Experiment gives WCl6 (R-3) at ambient pressure a highest zone-centre phonon of 409 cm⁻¹ (powder, 295 K, FT-Raman). PET-OMAD-S+D3(BJ) (machine-learned potential) predicts that WCl6 in R-3 (at 2 GPa) (remark: without LO-TO splitting) has a highest zone-center phonon of 417 cm⁻¹. PBEsol gives the Zr-Ta-Zn compound ZrTaZn<sub>4</sub> in F-43m (remark: without LO-TO splitting) a highest zone-center phonon of 308 cm⁻¹. r2SCAN predicts that β-MgAgSb in P4/nmm (remark: without LO-TO splitting) has a highest zone-center phonon of 208 cm⁻¹. r²SCAN+D3(BJ)-ATM gives sodium barium silver bromide (NaBa<sub>2</sub>AgBr<sub>6</sub>) in R3 (remark: without LO-TO splitting) a highest zone-center phonon of 174 cm⁻¹. PET-OMAD-S (machine-learned potential) gives ordered InP<sub>0.6</sub>Sb<sub>0.4</sub> in R3m (remark: without LO-TO splitting) a highest zone-center phonon of 309 cm⁻¹. LDA gives the Mg-Zr-Ru compound MgZrRu<sub>4</sub> in F-43m (remark: without LO-TO splitting) a highest zone-center phonon of 328 cm⁻¹. SevenNet-l3i5 (machine-learned potential) predicts that Fe4Ga3Ge in P4/mmm (remark: without LO-TO splitting) has a highest zone-center phonon of 289 cm⁻¹. PBEsol gives BaSnF6 in R-3m (remark: without LO-TO splitting) a highest zone-center phonon of 565 cm⁻¹. optPBE-vdW gives the Nb-Ag-Co compound NbAgCo<sub>4</sub> in F-43m (remark: without LO-TO splitting) a highest zone-center phonon of 358 cm⁻¹. PET-OMAD-S (machine-learned potential) gives the Pt-Au compound Pt<sub>3</sub>Au<sub>2</sub> in P-3m1 (+2% (11-20) biaxial strain) (remark: without LO-TO splitting) a highest zone-center phonon of 149 cm⁻¹. As measured, CuGaSe2 (I-42d) has a highest zone-centre phonon of 273 cm⁻¹ (chalcopyrite, single crystal, E mode, Raman). LDA predicts that chalcopyrite copper gallium selenide (remark: without LO-TO splitting) has a highest zone-center phonon of 252 cm⁻¹. PBEsol predicts that AgGa<sub>2</sub>PSe<sub>2</sub> in I-4m2 (remark: without LO-TO splitting) has a highest zone-center phonon of 353 cm⁻¹. PBEsol gives SnCSi in Imm2 ((001) biaxial strain, ε<sub>∥</sub> = +2.4%, ε<sub>⊥</sub> = 0) (remark: without LO-TO splitting) a highest zone-center phonon of 564 cm⁻¹. MACE-MPA-0 (machine-learned potential) gives InB3AsBi3 in Amm2 (remark: without LO-TO splitting) a highest zone-center phonon of 426 cm⁻¹. r2SCAN gives glaserite-type K<sub>3</sub>LuV<sub>2</sub>O<sub>8</sub> (remark: without LO-TO splitting) a highest zone-center phonon of 968 cm⁻¹. HSE06 gives Tl<sub>2</sub>AsF<sub>5</sub> in I4mm (remark: without LO-TO splitting) a highest zone-center phonon of 622 cm⁻¹. r2SCAN predicts that GeSi3O8 in Pmmm (remark: without LO-TO splitting) has a highest zone-center phonon of 946 cm⁻¹. PET-MAD-S 1.6 (machine-learned potential) predicts that RaB<sub>2</sub>H<sub>6</sub> in R3m (remark: without LO-TO splitting) has a highest zone-center phonon of 2262 cm⁻¹. rVV10 predicts that Cu<sub>5</sub>SbTe<sub>2</sub> in I4/mmm (same cell size and shape as Ni<sub>5</sub>SbTe<sub>2</sub>) (remark: without LO-TO splitting) has a highest zone-center phonon of 204 cm⁻¹. GAM gives the Ir-Ni-Au compound Ir<sub>4</sub>NiAu in P4/mmm (remark: without LO-TO splitting) a highest zone-center phonon of 245 cm⁻¹. HSE06 predicts that LiBa4CuC2O10 in I-42m (+1.5% uniaxial strain along [100]) (remark: without LO-TO splitting) has a highest zone-center phonon of 1497 cm⁻¹. PBEsol gives the Sc-Sn compound Sc<sub>3</sub>Sn in P6<sub>3</sub>/mmc (same cell size and shape as Ti<sub>3</sub>Sn) (remark: without LO-TO splitting) a highest zone-center phonon of 319 cm⁻¹. PBEsol predicts that GaB<sub>4</sub>As<sub>3</sub>PSb in P1 ([100] axis strained uniaxially by -1.6%) (remark: without LO-TO splitting) has a highest zone-center phonon of 705 cm⁻¹. optPBE-vdW gives the Sr-Rh-Zn compound SrRh<sub>2</sub>Zn in R-3m (remark: without LO-TO splitting) a highest zone-center phonon of 228 cm⁻¹.